HfZr<sub>2</sub>N<sub>4</sub> in #63
functional: r2SCAN meta-GGA
bulk modulus: 238 GPa

Ba<sub>2</sub>AgInO<sub>4</sub> in #123
functional: r2SCAN meta-GGA
density: 6.27 g/cm³
energy above competing phases: 14 meV/atom
cohesive energy: 4.64 eV/atom

SnP<sub>2</sub>S<sub>6</sub> in #146
functional: the RPA on a reaction (on r2SCAN's orbitals)
energy to give off solid S by the RPA: 0.34 eV per S atom

MnFe<sub>4</sub>Ga in #164
functional: r2SCAN meta-GGA
energy of formation: -0.1 eV per atom

TiWB<sub>2</sub> in #38
functional: r2SCAN meta-GGA
volume: 10 Å³ per atom

epsilon carbide (Fe<sub>3</sub>C), (10-11) surface
functional: r2SCAN meta-GGA
surface energy: 2.1 J/m²

CuMnVO<sub>4</sub> in #63
functional: r2SCAN+U+rVV10
largest atomic moment: 4.18 μB
magnetisation: 0.00 T
lead of parallel spins over the best other order: -7 meV per magnetic atom

La<sub>3</sub>Ni<sub>2</sub>Ge<sub>2</sub> in #57
functional: DFT (PBEsol)
shear modulus: 30 GPa
Young's modulus: 81 GPa

AgTe5 in Cmcm, (021) surface
functional: r2SCAN meta-GGA
work function: 4.7 eV

K2Te2 in P63/mmc
functional: HSE06 hybrid DFT
net moment: 0.0 μB per atom

NaSrPO<sub>4</sub> in #169
functional: HSE06 hybrid DFT
calculated band gap: 6.3 eV

strontium metaniobate in #15
functional: r2SCAN meta-GGA
shear modulus: 55 GPa
Young's modulus: 141 GPa

Ti6CN2 in P42/mnm
functional: the RPA on formation and cohesion (on r2SCAN's orbitals)
remark: from hcp Ti
formation energy by the RPA: -1.11 eV per atom

Ba<sub>2</sub>CdS<sub>3</sub> in #62
functional: r2SCAN meta-GGA
electronic permittivity by r2SCAN: 5.03

Ag2Mo3Te3O16 in C2
functional: HSE06 hybrid DFT
calculated band gap: 3.3 eV
experiment: band gap = 2.85 eV

FeCoB in #69
functional: r2SCAN meta-GGA
shear modulus: 148 GPa
Young's modulus: 375 GPa

double perovskite Na<sub>2</sub>LiAlH<sub>6</sub>, (111) surface
functional: r2SCAN meta-GGA
remark: may be polar
surface energy: 0.9 J/m²

K<sub>4</sub>ZnP<sub>2</sub> in #166
functional: AFQMC on the volume (with the RPA's size correction)
bulk modulus by AFQMC: 20.1 GPa
volume by AFQMC: 33.86 Å³ per atom
correction by AFQMC to the volume: -0.8 %
experiment: volume = 34.53 Å³/atom (diffraction)

CsAg<sub>3</sub>Se<sub>2</sub> in #12, (001) surface
functional: r2SCAN meta-GGA
ionization potential: 2.4 eV

La<sub>2</sub>TiN<sub>3</sub> in #71, double counting: following, bands: r2scan, kelvin: 600
functional: r2SCAN+DMFT at 600 K
magnetic ions' share of the states at the poorer edge of the gap by DMFT, taken as 0 if there is no gap or a wide band sets it: 0.00 %

Ni<sub>4</sub>Pt<sub>5</sub> in #12
functional: r2SCAN meta-GGA
volume: 13 Å³ per atom

diiron silicide in #164
functional: r2SCAN meta-GGA
magnetisation μ0M in r2SCAN: 0.00 T

MgIn<sub>2</sub>SnN<sub>4</sub> in #121, (110) surface
functional: r2SCAN meta-GGA
surface energy: 1.7 J/m²

Fe5Co4Ge in C2/m, (101) surface
functional: r2SCAN meta-GGA
work function: 4.8 eV

Fe<sub>3</sub>CoGa in #166, (10-10) surface
functional: r2SCAN meta-GGA
work function: 4.2 eV

CuMgInTe<sub>3</sub> in #8
functional: HSE06 hybrid DFT
calculated band gap: 1.4 eV

NiAs-type IrSn
functional: the RPA on formation and cohesion (on r2SCAN's orbitals)
cohesive energy by the RPA: 5.58 eV per atom

KBi<sub>5</sub>S<sub>8</sub> in #12
functional: HSE06 hybrid DFT
calculated least direct gap: 1.73 eV
density: 5.48 g/cm³
energy above competing phases: 46 meV/atom

iron(II) oxide in #2
functional: r2SCAN+U
net moment: 0.0 μB per atom

Sc<sub>7</sub>Mn<sub>6</sub>Ge<sub>8</sub> in #139
functional: r2SCAN meta-GGA
shear modulus: 63 GPa
Young's modulus: 151 GPa

wurtzite LaN in P63mc
functional: r2SCAN+rVV10
density: 5.87 g/cm³
energy above competing phases: 56 meV/atom
cohesive energy: 6.05 eV/atom
experiment: LaN (Fm-3m): density = 6.813 g/cm³ (X-ray), cohesive energy = 289 kcal/mol (six-coordinate structure)

CaVSiO5 in C2/c
functional: r2SCAN+U
bulk modulus: 141 GPa